Simulation summary

We ran r2SCAN+rVV10 on LiCu3O4 in #12 and found that its volume is 10 Å³ per atom.
When La2MnI in #187 is calculated with GGA-PBE, the volume is 32 Å³ per atom.
When La2MgPtO6 in #14 is calculated with r²SCAN, the volume is 12 Å³ per atom.
When LiLaOS in #129 is calculated with r2SCANh, the volume is 18 Å³ per atom.
We ran GGA-PBE on Mg2Zr6Pt in #139 and found that its volume is 22 Å³ per atom.
We ran r²SCAN on ThPa2Hf2P5 in #160 and found that its volume is 21 Å³ per atom.
Experiment gives Li2CdSnSe4 (Pna21) a volume of 25.80 Å³/atom (293 K, diffraction). We ran HSEsol on Li2CdSnSe4 in #31 and found that its volume is 26 Å³ per atom.
We ran GGA-PBE on Bi5Br9F6 in P3 and found that its volume is 28 Å³ per atom.
When Y3Pt4Si4 in #71 is calculated with r²SCAN, the volume is 18 Å³ per atom.
When GaTaO4 in #29 is calculated with HSEsol, the volume is 10 Å³ per atom.
When Ti4NiCd in #123 is calculated with r²SCAN, the volume is 16 Å³ per atom.
When CsFeO2 in #122 is calculated with GGA-PBE, the volume is 19 Å³ per atom.